DFT results

compound & space group & case & method & result & measured \\
\hline
trigonal ordered In0.5Ga0.5P0.5As0.5 & P3m1 & substitutional Zn impurity at the In site (next to 3 As and 1 P), 1 in 8 & DFT (PBEsol) & lattice constant a 4.015 Å; lattice constant c 13.46 Å; mean distance from the doped site to its 4 nearest neighbours 2.395 Å; change in volume per atom -2.274 % & - \\
trigonal Al1 Ga2 In3 N6 & P3m1 & substitutional Ge impurity at the In site (site 3 of 3), 1 in 9 & DFT (PBEsol) & lattice constant a 3.317 Å; lattice constant c 16.38 Å; mean distance from the doped site to its 4 nearest neighbours 1.874 Å; change in volume per atom -1.661 % & - \\
tetragonal Mo3 N4 Ta3 & P4mm & substitutional P impurity at the N site (site 3 of 4), 6.25% P & DFT (PBEsol) & lattice constant a 3.039 Å; lattice constant c 12.60 Å; mean distance from the doped site to its 6 nearest neighbours 2.326 Å; change in volume per atom 2.274 % & - \\
L11 CoPt & R-3m & - & DFT (PBEsol) & lattice constant a 2.668 Å; lattice constant c 12.71 Å; density 16.15 g/cm³; mean distance to the nearest neighbour 2.619 Å; shortest distance between two atoms 2.619 Å & CoPt (phase not stated): density 15.74 g/cm³ (annealed, partially ordered) \\
HfZrTiN3 & P3m1 & P substituting for N (next to 3 Hf and 3 Zr), 8.33% P & DFT (r2SCAN) & lattice constant a 3.207 Å; lattice constant c 7.806 Å; mean distance from the doped site to its 6 nearest neighbours 2.424 Å; change in volume per atom 4.628 % & - \\
GaAlN2 & P3m1 & Zn substituting for Ga, 1 in 9 & DFT (PBE) & lattice constant a 3.170 Å; lattice constant c 5.172 Å; mean distance from the doped site to its 4 nearest neighbours 2.023 Å; change in volume per atom 0.301 % & - \\
trigonal O4 Pt1 Rh1 & P3m1 & substitutional P impurity at the O site (site 2 of 4), 1 in 16 & PBE+D3(BJ) & lattice constant a 3.127 Å; lattice constant c 8.598 Å; mean distance from the doped site to its 3 nearest neighbours 2.268 Å; change in volume per atom 2.017 % & - \\
tetragonal Ge2 Pb1 Si1 & P-4m2 & - & DFT (PBEsol) & lattice constant a 4.149 Å; lattice constant c 6.007 Å & - \\
hexagonal ordered Mg0.5Zn0.5 & P63/mmc & - & DFT (PBE) & lattice constant a 5.302 Å; lattice constant c 8.984 Å & - \\
orthorhombic As1 In3 P2 & Pmm2 & substitutional S impurity at the P site (site 3 of 3), 1 in 8 & DFT (r2SCAN) & lattice constant a 4.232 Å; lattice constant b 12.80 Å; lattice constant c 5.979 Å; mean distance from the doped site to its 4 nearest neighbours 2.650 Å; change in volume per atom 1.431 % & - \\
BaSi2 & P6/mmm & Y substituting for Ba, 1 in 12 & DFT (PBEsol) & lattice constant a 4.100 Å; lattice constant c 4.919 Å; mean distance from the doped site to its 12 nearest neighbours 3.316 Å; change in volume per atom -1.900 % & - \\
orthorhombic La3 Nb1 O7 & Cmcm & - & DFT (r2SCAN) & lattice constant a 11.18 Å; lattice constant b 7.556 Å; lattice constant c 7.778 Å; density 6.282 g/cm³; mean distance to the nearest neighbour 2.159 Å; mean distance from La to its 7 nearest neighbours 2.519 Å & a = 11.176, b = 7.639, c = 7.761 Å (polycrystal, X-ray diffraction, on the paper's own axes) \\